## WGeC2 [#156]
r2SCAN results
volume: 12.5 Å³ per atom

## CaMg2As2 [P-3m1]
HSE06@PBE results
calculated E_g^dir: 2.406 eV

## zincblende boron monoarsenide
GW (G0W0 from PBE) results
calculated E_g^dir: 4.109 eV
experimental value: smallest direct gap = 4.12 eV (zinc blende, 300 K, spectroscopic ellipsometry)

## AlCu [#194]
PET-MAD-S 1.6 (machine-learned potential) results
volume: 13.3 Å³ per atom
experimental value: AlCu (C2/m): volume = 14.03 Å³/atom (diffraction)

## BaAgAs [#194]
PET-OMAD-S (machine-learned potential) results
C44: 26.65 GPa
Poisson's ratio (Hill): 0.250
speed of sound (longitudinal, polycrystalline): 3.653 km/s
speed of sound (shear waves, polycrystal): 2.110 km/s
Debye temperature from elastic wave velocities: 232.7 K

## rocksalt strontium monotelluride, biaxially strained by -1.2% in the (110) plane
PBE results
calculated E_g^dir: 2.411 eV
experimental value: unstrained SrTe (Fm-3m): smallest direct gap = 3.6 eV (optical spectroscopy)

## KTiS2 [P-3m1]
PBEsol results
density: 3.151 g/cm3
mean NN distance: 2.622 angstrom
cell length a: 3.518 angstrom
c: 7.428 angstrom
average of the 6 shortest interatomic distances from the K site: 3.071 angstrom

## wurtzite aluminium nitride
HSE06 results
calculated E_g^dir: 5.540 eV
experimental value: band gap = 6.2 eV (2H, direct)

## ordered Mg0.75Zn0.25F2 [#71]
PBEsol results
static relative permittivity: 5.9

## α-elemental tin
PBEsol results
remark: without LO-TO splitting
highest optical phonon frequency at Γ: 181 cm-1
experimental value: Sn (alpha (diamond cubic), Fd-3m): highest zone-centre phonon = 196.7 cm⁻¹ (film, 300 K, Raman mapping)

## HfPt2Sn [#225]
MACE-MPA-0 (machine-learned potential) results
volume: 18.5 Å³ per atom

## antifluorite diberyllium carbide, biaxially strained by +3% in the (001) plane
PBEsol results
remark: without LO-TO splitting
highest optical phonon frequency at Γ: 722 cm-1

## MgBeSe2 [#156]
PBEsol results
volume: 21.3 Å³ per atom

## Ta3VC2 [#156]
PBEsol results
volume: 12.9 Å³ per atom

## Ga3Ni2 [#164]
PBE results
density of electronic states g(E) within roughly 0.2 eV on either side of the Fermi level: 0.288 states/eV per atom

## Ag2InAu [#123]
PBEsol results
direction-averaged ρλ: 9.360 10⁻¹⁶ Ω m²
in-plane ρ_0 × λ (⊥ c): 8.929 10⁻¹⁶ Ω m²
ρ × λ parallel to the c axis: 10.36 10⁻¹⁶ Ω m²
Poisson's ratio (Hill): 0.399

## Sr2ZnN2 [I4/mmm]
HSE06@PBE results
calculated energy gap: 1.75 eV

## NaInS2 [#166]
LDA results
volume: 19.9 Å³ per atom
experimental value: volume = 20.76 Å³/atom (diffraction)

## magnesium germanium nitride [#160], biaxially strained by -1.5% in the (0001) plane
PBEsol results
remark: doubtful
shortest bond length from Ge to its first coordination sphere: 1.754 angstrom
maximum first-shell Ge–neighbour separation r_max: 1.754 angstrom

## Cs2PdC2 [#164]
PET-OMAD-S (machine-learned potential) results
G_VRH: 11.68 GPa
modulus of elasticity (Hill average): 31.23 GPa
C11: 31.58 GPa
C12: 18.28 GPa
C13: 10.66 GPa
C33: 217.3 GPa

## ordered PbS0.5Te0.5 [#166]
r2SCAN results
cell length a: 4.422 angstrom
c: 21.61 angstrom
density: 7.813 g/cm3
mean NN distance: 3.075 angstrom

## B1 scandium(III) nitride, under uniaxial strain of +2% in the [001] direction
PBEsol results
volume: 11.3 Å³ per atom
experimental value: unstrained ScN (Fm-3m): volume = 11.46 Å³/atom (diffraction)

## B3As2Sb [#119]
PET-OMAD-S (machine-learned potential) results
volume: 15.0 Å³ per atom

## SrCd3O4 [Pm-3m]
LDA results
E_form: -1.67 eV atom⁻¹

## B1 magnesium monoxide, biaxially strained by +2.4% in the (001) plane
GW (G0W0 from PBE) results
calculated energy gap: 6.72 eV
experimental value: unstrained MgO (Fm-3m): band gap = 7.8 eV (direct)

## antifluorite Li2Se [Fm-3m], -2% biaxial strain in the (111) plane
PBEsol results
volume: 17.0 Å³ per atom
experimental value: unstrained Li2Se (Fm-3m): volume = 18.05 Å³/atom (diffraction)

## antifluorite Li2Te [Fm-3m]
vdW-DF results
conduction-band effective mass: 0.27 m₀

## LiNiBC [P4/nmm]
r2SCAN results
remark: doubtful: the cell is unstable against strain in DFT
C11: 60.08 GPa
C12: 110.8 GPa
C13: 74.68 GPa
C33: 110.4 GPa
C44: -72.95 GPa

## rocksalt potassium iodide, 3 GPa
PBEsol results
remark: without LO-TO splitting
highest optical phonon frequency at Γ: 141 cm-1
experimental value: KI (Fm-3m): highest zone-centre phonon = 101 cm⁻¹ (film, far-infrared transmission)

## Ba4SeO3 [#221]
PBE results
volume: 26.4 Å³ per atom

## rock-salt TiN [Fm-3m], +1% uniaxial strain along [111]
GFN1-xTB (tight binding) results
volume: 9.2 Å³ per atom
experimental value: unstrained TiN (Fm-3m): volume = 9.51 Å³/atom (diffraction)

## ordered K0.25Li0.75F [#221]
PBEsol results
Debye temperature from elastic wave velocities: 513.6 K